Computed values

## NaHP₂O₆ (space group Cc)
r²SCAN results
cell volume per atom: 13 Å³ per atom

## YInTe2 (space group R-3m)
r²SCAN results
cell volume per atom: 34 Å³ per atom

## Mn2RhIr (space group P4/mmm)
GGA-PBE results
cell volume per atom: 13 Å³ per atom

## CuB₆S₃ (space group R3̄)
r²SCAN results
cell volume per atom: 12 Å³ per atom

## K2NiF4-type La₂NiO₄
PBE+U results
cell volume per atom: 14 Å³ per atom
experimental value: volume 13.61 Å³/atom (diffraction)

## TlCuS (space group P4/nmm)
r²SCAN+rVV10 results
cell volume per atom: 20 Å³ per atom

## δ1-lithium zinc phosphate
r²SCAN results
cell volume per atom: 12 Å³ per atom
experimental value: LiZnPO4 (Cc): volume 11.97 Å³/atom (diffraction)

## T′-La2CuO4 (space group I4/mmm)
r²SCAN results
cell volume per atom: 14 Å³ per atom
experimental value: La2CuO4 (Cmce): volume 13.58 Å³/atom (diffraction)